When AgTeO2(NO3) (Pbcn) is measured, the volume is 13.16 Å³/atom (diffraction).
Q: What does r2SCAN+rVV10 give for AgTeO2(NO3) [Pbcn]?
A: The volume is 12.7 A^3/atom.

Task: estimate the r²SCAN result for ordered TlBiTe₀.₅Se₁.₅ [R3m, rhombohedral].
Answer: volume 31.5 A^3/atom

Task: estimate the r²SCAN result for BaLa2MgO5 [I4/mcm].
Answer: volume 15.4 A^3/atom

Q: What does r2SCAN+rVV10 give for CaPtSi [P2₁3, cubic]?
A: The volume is 21.1 A^3/atom.

When HfO2 (P21/c) is measured, the volume is 11.53 Å³/atom (diffraction).
Task: estimate the r²SCAN result for HfO₂ [Pnma, orthorhombic].
Answer: volume 14.1 A^3/atom

Task: estimate the r2SCAN+rVV10 result for SnAsI [P3m1].
Answer: volume 34.1 A^3/atom

Experimentally, AmCl3 (P63/m) has a volume of 24.86 Å³/atom (diffraction).
Q: What does r²SCAN give for AmCl₃ [P6₃/m, hexagonal]?
A: The volume is 25.3 A^3/atom.

Task: estimate the r2SCAN+rVV10 result for BaZn₂SnBi [P4/nmm, tetragonal].
Answer: volume 26.6 A^3/atom

Q: What does PBEsol give for Tc3Al [P63/mmc]?
A: The volume is 14.1 A^3/atom.

Q: What does r2SCAN+rVV10 give for KBeBr₃ [Immm, orthorhombic]?
A: The volume is 29.0 A^3/atom.

Task: estimate the r2SCAN+rVV10 result for Tl₄TiS₄ [P1̄, triclinic].
Answer: volume 28.3 A^3/atom

Q: What does r2SCAN+rVV10 give for BaMg₂CoH₇ [P3m1, trigonal]?
A: The volume is 11.1 A^3/atom.

Q: What does r2SCAN+rVV10 give for LiTh₂N₃ [Immm, orthorhombic]?
A: The volume is 16.5 A^3/atom.

Q: What does r2SCAN+rVV10 give for CaPtH₆ [F4̄3m, cubic]?
A: The volume is 11.0 A^3/atom.

Task: estimate the r²SCAN result for MnFeAl₂ [P4/mmm, tetragonal].
Answer: volume 13.4 A^3/atom

Q: What does r2SCAN+rVV10 give for ordered GaPSe₀.₇₅S₃.₂₅ [P1, triclinic]?
A: The volume is 23.9 A^3/atom.

When HBO2 (P21/c) is measured, the volume is 8.87 Å³/atom (diffraction).
Q: What does r²SCAN give for HBO₂ [R3, rhombohedral]?
A: The volume is 7.4 A^3/atom.

Task: estimate the HSE06+D3 result for Sc₂CBr₂ [P3̄m1, trigonal].
Answer: volume 19.1 A^3/atom

In experiments on Nd2Zr2O7 (Fd-3m), the volume is 13.86 Å³/atom (diffraction).
Q: What does r²SCAN give for Nd2Zr2O7 [Fd-3m]?
A: The volume is 14.0 A^3/atom.

Q: What does r2SCAN+rVV10 give for TiSn₆F₁₆ [C2/c, monoclinic]?
A: The volume is 16.0 A^3/atom.

Measurements on Ba2CoWO6 (Fm-3m) find a volume of 13.30 Å³/atom (diffraction).
Task: estimate the r2SCAN+U result for double perovskite Ba₂CoWO₆.
Answer: volume 13.4 A^3/atom

Q: What does r²SCAN give for Li₄Sr₃Mg₁₃P₄ [P4/nmm, tetragonal]?
A: The volume is 21.8 A^3/atom.

Task: estimate the r²SCAN result for TlYSe₂ [R3m, rhombohedral].
Answer: volume 29.3 A^3/atom

In experiments on AuBr (P42/ncm), the volume is 28.02 Å³/atom (diffraction).
Q: What does vdW-DF-cx give for AuBr [P4₂/ncm, tetragonal]?
A: The volume is 27.1 A^3/atom.